DFT results

Experiment gives CdIn2O4 (Fd-3m) a volume of 13.75 Å³/atom (diffraction). According to DFT-PBEsol, spinel cadmium indium oxide (#227) has a volume of 13.9 Å³ per atom.